Li2ZnSiS4 in I-4 was studied in PET-MAD-S 1.6 (machine-learned potential), where its ΔE_f equals -1.21 eV atom⁻¹.

Mg6Pd8BiAs in P2/m was studied in DFT-r2SCAN, where its average nearest-neighbor distance at the 8-coordinate Bi site equals 2.870 Å.

Within DFT-HSE06, actinium copper fluoride (AcCuF₆) in #166 (remark: not the ground state) is found to have a ΔE_f of -2.95 eV atom⁻¹.

In the lab, LiBr (Fm-3m) shows an electronic permittivity of 3.17 and a refractive index of 1.752 (extrapolated to infinite wavelength). Within DFT-PBEsol, wurtzite LiBr in P63mc is found to have a minimum optical phonon frequency ω_min at the Γ point (imaginary modes negative) of 43.16 cm⁻¹, an average ε_∞ of 2.845, an isotropically averaged refractive index n(λ → ∞) of 1.687 and a Δn (n_e − n_o) of 0.013.